Calculated properties

Task: estimate the r²SCAN result for PdPtOTe in Pmm2 (remark: doubtful: it includes the strain energy of another functional's geometry).
Answer: formation energy -0.27 eV per atom

Q: What does GGA-PBEsol give for HfZr$_3$O$_8$ in P$\bar{4}$m2?
A: The formation energy is -3.57 eV per atom.

Task: estimate the optB88-vdW result for WZrS$_2$Te$_2$ in P$\bar{6}$m2.
Answer: formation energy -0.71 eV per atom

Task: estimate the GGA-PBE result for BaHf$_2$O$_5$ in C2/m.
Answer: formation energy -3.44 eV per atom

Task: estimate the GGA-PBEsol result for KFeSe$_2$ in C2/c.
Answer: formation energy -0.70 eV per atom

Q: What does rev-vdW-DF2 give for SnMoSe$_4$ in P$\bar{6}$m2?
A: The formation energy is -0.28 eV per atom.

Q: What does GGA-PBEsol give for ScCu$_2$InO$_4$ in P312?
A: The formation energy is -1.79 eV per atom.

Task: estimate the r²SCAN result for RuNiCuAl$_3$ in Amm2.
Answer: formation energy -0.60 eV per atom

Task: estimate the DFT-LDA result for GaAl3N4 in Pm (Pm order with 38% unlike pairs) (remark: doubtful: it includes the strain energy of another functional's geometry).
Answer: formation energy -1.44 eV per atom

Task: estimate the PBE+U result for MnFe$_2$F$_9$ in C2/m.
Answer: formation energy -2.68 eV per atom

Task: estimate the GGA-PBEsol result for HfGeSiO$_6$ in P2.
Answer: formation energy -2.62 eV per atom

Q: What does GGA-PBE give for LaLu2ScO6 in P3m1?
A: The formation energy is -3.46 eV per atom.

Q: What does PET-OMat-S (machine-learned potential) give for SiGe$_7$ in Pmm2?
A: The formation energy is 0.01 eV per atom.

Q: What does PET-OMat-S (machine-learned potential) give for Ge$_2$Y$_2$Te$_5$ in P$\bar{3}$m1 (remark: doubtful: it includes the strain energy of another functional's geometry)?
A: The formation energy is -0.76 eV per atom.

Task: estimate the PBE+U result for La$_3$MnSnO$_8$ in Cmcm.
Answer: formation energy -2.96 eV per atom

Q: What does GGA-PBE give for Fe$_5$CuSe$_6$ in R$\bar{3}$?
A: The formation energy is -0.10 eV per atom.

Q: What does PBE+U give for Li$_2$Mn$_3$AlO$_8$ in P2/c?
A: The formation energy is -2.34 eV per atom.

Q: What does rev-vdW-DF2 give for Ge$_2$Sn$_2$S$_3$Se in Pm (remark: doubtful: it includes the strain energy of another functional's geometry)?
A: The formation energy is -0.42 eV per atom.

Task: estimate the GGA-PBEsol result for ZrMoN2 in P-3m1 (P-3m1 order with 8% unlike pairs).
Answer: formation energy -1.01 eV per atom

Task: estimate the r2SCAN+D4 result for In$_5$PAs$_4$ in Cm (remark: doubtful: it includes the strain energy of another functional's geometry).
Answer: formation energy -0.37 eV per atom

Q: What does DFT-LDA give for Co$_2$Ag$_3$Cu$_{11}$ in P3m1?
A: The formation energy is 0.16 eV per atom.

Task: estimate the vdW-DF-C09 result for LuAgNb$_4$O$_{12}$ in P$\bar{1}$ (remark: doubtful: it includes the strain energy of another functional's geometry).
Answer: formation energy -2.74 eV per atom

Q: What does GGA-PBE give for Sr$_2$BiNbO$_6$ in P4/mmm?
A: The formation energy is -2.25 eV per atom.

Q: What does rev-vdW-DF2 give for Li$_2$GeWTe$_6$ in R3 (remark: doubtful: it includes the strain energy of another functional's geometry)?
A: The formation energy is -0.13 eV per atom.

Task: estimate the GGA-PBE result for LuMn$_4$Al$_8$ in I4/mmm.
Answer: formation energy -0.32 eV per atom

Task: estimate the WC result for Sr2OI2 in Cmmm.
Answer: formation energy -2.37 eV per atom

Task: estimate the optB88-vdW result for NbWSe$_4$ in P$\bar{6}$m2.
Answer: formation energy -0.69 eV per atom

Task: estimate the RPBE result for La2WMoN6 in Pmm2 (remark: doubtful: it includes the strain energy of another functional's geometry).
Answer: formation energy -0.98 eV per atom

Q: What does GGA-PBEsol give for Mg$_2$Zn$_2$S$_3$Se in Pm (remark: doubtful: it includes the strain energy of another functional's geometry)?
A: The formation energy is -1.03 eV per atom.

As measured, NbFe2 (C14 Laves (MgZn2 type), P63/mmc) has a formation enthalpy of -40.8 kJ/mol (drop solution calorimetry).
Q: What does GGA-PBE give for C14 Laves phase NbFe$_2$ (ferromagnetic configuration)?
A: The formation energy is -0.15 eV per atom.

Q: What does GGA-PBE give for PbCdSSe in R3m (remark: doubtful: it includes the strain energy of another functional's geometry)?
A: The formation energy is -0.46 eV per atom.

Task: estimate the r²SCAN result for ZrNb5N6 in Cmmm.
Answer: formation energy -1.30 eV per atom